Computed values

Formula  Space group  System  Functional  Remark  Result  measured
RuAg2  Fm-3m, cubic  -  PBE  -  lattice constant a 6.224 Å; density 8.727 g/cm³; mean distance to the nearest neighbour 2.695 Å; shortest distance between two atoms 2.695 Å  -
Pt2Se3Te  P3m1, trigonal  2D form, 2 layers  LDA  -  cleavage energy 0.59 J/m2  -
Ga2O3  -  thin (100)-oriented layer, about 12 Å thick, with In for the outermost Ga  PBEsol  -  mean distance to the nearest neighbour 1.881 Å; height between the outermost atoms 10.50 Å; distance from a replaced site to the nearest atom of the rest of the film 2.090 Å  -
ZrWN2O2(010) slab  Pc, monoclinic  15.3 Å film  PBE  -  ionization energy 6.60 eV  -
CuPt-ordered InGaAs2  R3m  (11-20) surface, 8.4 Å film  PBE  -  ionization energy 4.95 eV  -
Ti5Si3C  P63/mcm  neutral C-on-Si antisite, 36-atom cell  PBEsol  -  mean outward shift of the defect site's first shell of neighbours -0.059 Å; largest shift of a host atom 0.236 Å  -
ZrTiSi4  F222, orthorhombic  v_{Si}⁰ (next to 9 Si, 2 Ti and 3 Zr), 36-atom cell, from the pure elements  PET-OMat-S (machine-learned potential)  -  defect formation energy 2.12 eV  -
Ti3NbCo8  P-4m2, tetragonal  v_{Ti}⁰ (next to 12 Co, 2 Nb and 2 Ti), 24-atom cell  PBEsol  -  density of states within about 0.4 eV of the Fermi level 1.403 states/eV per atom  -
β-LiAl  Fd-3m  (110) surface, 4.5 Å film  r2SCAN+D3(BJ)  doubtful  density of states within about 0.2 eV of the Fermi level 0.308 states/eV per atom  -
CdZnSeTe  P3m1  (11-20) surface, 8.6 Å film  PBEsol  -  calculated band gap 1.68 eV  -
LiAsSe2(110) slab  C2/m, monoclinic  10.8 Å film  PBEsol  -  ionization energy 5.10 eV  -
WS3  P4/ncc  sheet, 2 layers  PBE+D3(BJ)  -  cleavage energy 0.42 J/m2  -
SnGe  P3m1, trigonal  v_{Sn}⁰ (site 1 of 3), 24-atom cell, Ge-rich  MACE-MPA-0 (machine-learned potential)  -  defect formation energy 1.38 eV  -
Ga2InN3  P3m1, trigonal  Ge_{In}, 1 in 4  r2SCAN  doubtful: it includes the strain energy of another functional's geometry  substitution energy 0.18 eV  -
CsNiCl3  P63/mmc  (11-20) surface, 7.1 Å film  PBEsol  -  largest spin moment on one atom 1.434 μB  -
InAl3O6  R3, rhombohedral  Ge_{In}, 1 in 4  PBEsol  -  calculated widest gap near the Fermi level 2.588 eV; calculated gap between filled and empty levels 0.000 eV  -
TiSb2(101) slab  I4/mcm, tetragonal  6.6 Å film  r2SCAN  doubtful: it includes the strain energy of another functional's geometry  surface energy 0.94 J/m2  -
VSnS4  P2/m  sheet, 2 layers  PBE+D3(BJ)  -  net moment 0.13 μB/atom  -
Au2AgPd(11-20) slab  P-6m2, hexagonal  8.7 Å film  EAM (force field)  -  surface energy 1.27 J/m2  -
Al5P3As2(11-20) slab  R3m, rhombohedral  7.9 Å film  r2SCAN  -  electron affinity 4.31 eV  -
Li2CdGeO4  Pmn21  -  PBEsol  -  lattice constant a 6.612 Å; lattice constant b 5.473 Å; lattice constant c 5.147 Å; density 4.688 g/cm³; mean distance to the nearest neighbour 1.865 Å; mean distance from Ge to its 4 nearest neighbours 1.772 Å  a = 6.64, b = 5.47, c = 5.13 Å (diffraction, on the paper's own axes)
Sn2GeSi5  Cm  neutral Sn vacancy (next to 1 Ge, 2 Si and 1 Sn), 32-atom cell, from the pure elements  PW91  doubtful: it includes the strain energy of another functional's geometry  defect formation energy 1.97 eV  -
orthorhombic OsB2  Pmmn  (100) surface, 7.2 Å film  PBEsol  -  surface energy 2.90 J/m2  -
CoAl  R-3m, rhombohedral  v_{Co}⁰, 32-atom cell  PBEsol  -  mean outward shift of the defect site's first shell of neighbours 0.033 Å; largest shift of a host atom 0.099 Å  -